We ran r2SCAN+rVV10 on PdTeI in No. 131 and found that its Drude plasma frequency for E ∥ a is 1.23 eV, its b-axis plasma frequency is 1.23 eV, its ωp,c is 6.75 eV and its ħω_p (largest principal component) is 6.75 eV.
We ran r2SCANh on Rb4NaNb5O15 in Pm and found that its theoretical band gap is 3.0 eV.
We ran DFT-r2SCAN on AgCuAl₂O₄ in No. 187 and found that its formation energy per atom is -2.2 eV atom⁻¹.
When a NiMnF₆(01-12) slab in No. 148 is calculated with r2SCAN+U, the surface energy σ is 0.5 J m⁻².
We ran DFT-r2SCAN on Ti₃ON₃ in No. 217 and found that its net magnetization is 0.0 μB/atom.
We ran DFT-r2SCAN on GaAl2N3 in Cm and found that its modulus of rigidity (G) is 126 GPa and its Young's modulus E is 313 GPa.
We ran r2SCAN+rVV10 on a ScSbTe₃(001) slab in No. 62 and found that its ionisation energy is 5.1 eV.
We ran DFT-r2SCAN on LiYMgWO₆ in No. 4 and found that its cell volume per atom is 11 Å3/atom.
We ran r2SCAN+rVV10 on a TbS₂(110) slab in No. 129 and found that its surface energy σ is 0.7 J m⁻².
We ran perturbation theory (r2SCAN) on t-Te and found that its ε∞ (AMSET input) is 32.8.
In experiments on Ga2TeSe2 (I41md), the volume is 28.26 Å³/atom (diffraction). We ran r2SCAN+rVV10 on Ga₂TeSe₂ in No. 109 and found that its cell volume per atom is 28 Å3/atom.
We ran r2SCAN+rVV10 on a Zr₃Cd₂O(111) slab in No. 213 and found that its surface energy σ is 1.8 J m⁻².
We ran Boltzmann equation in r2SCAN+rVV10 on YBi₃Te₆ in No. 160 and found that its coherence fraction κC/(κP + κC) at room temperature from r2SCAN BTE calculations is 7.44 %, its r2SCAN BTE mode-averaged phonon linewidth normalized by frequency at room temperature is 1.99 % and its orientation-averaged phonon thermal conductivity at room temperature from r²SCAN Boltzmann transport calculations is 1.45 W m⁻¹ K⁻¹.
We ran DFT-r2SCAN on the (103) surface of LiNdSb2 in P4/nmm and found that its work function φ is 4.0 eV.
We ran DFT-r2SCAN on ScPdAl in No. 189 and found that its net magnetization is 0.0 μB/atom.
When ScTi₄N₅ in No. 12 is calculated with DFT-r2SCAN, the 300 K resistivity of 8-nm-wide square nanowires calculated with the r²SCAN functional is 30.5 μΩ·cm.
When Li₂VF₄ in No. 74 is calculated with DFT-r2SCAN (remark: without scattering by spins), the BTE-calculated LTC along the a axis at room temperature using r2SCAN is 4.44 W m⁻¹ K⁻¹, the κ_lat,b (300 K, BTE, r2SCAN) is 6.77 W m⁻¹ K⁻¹, the lattice thermal conductivity along [001] at room temperature obtained by solving the BTE with r2SCAN force constants is 5.16 W m⁻¹ K⁻¹, the isotopically pure average lattice thermal conductivity at room temperature (r2SCAN, BTE) is 5.47 W m⁻¹ K⁻¹ and the largest principal value of the r2SCAN BTE lattice thermal conductivity tensor at room temperature is 6.77 W m⁻¹ K⁻¹.
When Zr10RhSb5 in I422 is calculated with DFT-r2SCAN, the cell volume per atom is 22 Å3/atom.
When Ba6ThO8 in Fm-3m is calculated with DFT-HSE06, the net magnetization is 0.0 μB/atom.
When Ti₃NbC₄ in No. 166 is calculated with anisotropic Eliashberg theory in r2SCAN, the superconducting transition temperature from anisotropic Eliashberg theory in r2SCAN, including any correction for spin-orbit coupling is 1.9 K.
We ran r2SCAN+rVV10 on Cs₂NaScI₆ in No. 225 and found that its formation energy per atom is -1.6 eV atom⁻¹.
We ran r2SCAN+rVV10 on a CaCdSn₂As₄(213) slab in No. 82 and found that its surface energy σ is 0.6 J m⁻².
We ran r2SCAN's bands fitted to HSE06's (with spin-orbit coupling) on Zn₂BeO₃ in No. 36 (temperature: 600, bands: hse06, carriers: electrons, doping: 19) and found that its band-gap energy of the bands employed, from HSE06 with spin-orbit coupling (SOC) is 3.98 eV.
When Ti₂TlC in No. 194 is calculated with Ziman's formula (on r2SCAN's electron-phonon coupling, with PBEsol's spin-orbit correction), the r2SCAN phonon-limited temperature coefficient of resistivity α at room temperature with any correction for spin-orbit coupling is 0.421 % per K.